According to r2SCAN meta-GGA, chalcopyrite magnesium silicon nitride (+1% biaxial strain in the (001) plane) has a volume of 10.6 Å³/atom. According to SevenNet-l3i5 (machine-learned potential), Sr2ThLi2S5 (C2/m) has a volume of 23.5 Å³/atom. When unstrained MgSiP2 (I-42d) is measured, the volume is 20.65 Å³/atom (diffraction). At the SevenNet-0 (machine-learned potential) level, chalcopyrite magnesium silicon phosphide (I-42d) (+2% uniaxial strain along [110]) shows a volume of 21.3 Å³/atom. At the LAK level, Rb2PoI6 (I4/m) shows a volume of 46.5 Å³/atom. At the HSE06 hybrid DFT level, Eu2PdCuP2 (P-6m2) shows a volume of 20.8 Å³/atom. According to r2SCAN meta-GGA, Cu2CoBr4 (I-42m) has a volume of 25.1 Å³/atom. According to GGA-PBEsol, Y2FeZnC (P4/mmm) has a volume of 17.4 Å³/atom. Experiment gives unstrained NiCuSb2 (P-3m1) a volume of 18.26 Å³/atom (diffraction). According to HSE06 hybrid DFT, NiCuSb2 (P-3m1) (-2% biaxial strain in the (11-20) plane) has a volume of 17.8 Å³/atom.